DFT results

We ran r2SCAN on hexagonal NbSiC2 (space group P6_3mc) and found that its lowest optical phonon frequency at Γ (imaginary shown as negative) is 91.09 cm^-1. When monoclinic W4S3Se5 (space group Cm) (+1.5% biaxial strain in the (100) plane) is calculated with PBE+D3(BJ), the lattice constant a is 25.61 angstrom, the cell parameter along the b axis is 3.280 angstrom, the c lattice constant is 5.679 angstrom, the crystal density is 8.755 g/cm^3, the mean nearest-neighbor separation is 2.471 angstrom and the minimum first-shell distance around Se is 2.538 angstrom. When InScN2 (space group P3m1) is calculated with PET-OMAD-S (machine-learned potential), the bulk modulus B is 139 GPa. We ran PBE on gamma-Si3N4 (space group Fd-3m) (at 4 GPa) and found that its CBM effective mass is 0.38 mₑ. In experiments on Si3N4 (amorphous), the electron mass is 0.5 m_e (film, approximate value). When monoclinic GeCSi2O8 (space group C2) is calculated with revPBE, the V/N is 12.9 Å^3/atom. We ran r2SCAN+rVV10 on tetragonal Co2CuAl (space group P4/mmm) and found that its average DOS within approximately ±0.2 eV of the Fermi level is 0.805 states/eV per atom, its average electron speed at the Fermi level is 2.988 10⁵ m/s, its spin polarization around the Fermi energy is -51.75 % and its highest spin moment of any atom is 1.165 μB. When Pb2InNbO6 (space group Amm2) is calculated with PBE, the harmonic average of the effective mass of holes over crystal directions is 0.655 mₑ. When triclinic Ca2MgH4Bi2O10 (space group P-1) is calculated with MACE-MPA-0 (machine-learned potential), the shear modulus (VRH average) is 25.62 GPa, the VRH Young's modulus is 66.45 GPa, the VRH Poisson's ratio is 0.297, the longitudinal sound velocity vl (polycrystalline) is 4.399 km/s, the shear sound speed (polycrystalline) is 2.365 km/s and the Debye temperature (elastic) is 333.5 K. When Zn4OSe3 (space group R3m) is calculated with LAK (remark: doubtful: it includes the strain energy of another functional's geometry), the ΔHf is -0.94 eV atom⁻¹. We ran MACE-MPA-0 (machine-learned potential) on monoclinic ScAlO3 (space group C2/m) (+1.6% biaxial strain in the (001) plane, other dimensions held) and found that its E(ε) − E(0) is 6.962 meV atom⁻¹ and its mean in-plane stress σ∥ (positive = tensile) is 5.826 GPa. When rhombohedral LiMn3Fe2O8 (space group R3m) (at 3 GPa) is calculated with PBEsol, the average DOS within approximately ±0.4 eV of the Fermi level is 0.516 states/eV per atom, the spin polarization around the Fermi energy is -95.15 % and the highest spin moment of any atom is 3.395 μB. When rhombohedral SnSi4C5 (space group R3m) is calculated with PET-OMAD-S (machine-learned potential), the single-crystal elastic constant C44 is 118.9 GPa. When orthorhombic Zn3STe2 (space group C222) (+2.4% biaxial strain in the (001) plane) is calculated with PBEsol, the harmonic average of the effective mass of holes over crystal directions is 0.214 mₑ, the E(ε) − E(0) is 5.813 meV atom⁻¹ and the mean in-plane stress σ∥ (positive = tensile) is 1.658 GPa. We ran PBEsol+D3 on Ga4B2N3As3 (space group Cm) (on the lattice of Ga4B2N3Sb3) and found that its average DOS within approximately ±0.4 eV of the Fermi level is 0.243 states/eV per atom. We ran PET-OMAD-S (machine-learned potential) on tetragonal SrC2 (space group I4/mmm) (remark: without LO-TO splitting) and found that its highest Γ-point phonon frequency is 1856 cm^-1. Experiment gives SrC2 (I4/mmm) a highest zone-centre phonon of 1850 cm⁻¹ (powder). We ran HSE06 on trigonal In2Al3BN6 (space group P3m1) and found that its calculated smallest direct gap is 1.087 eV.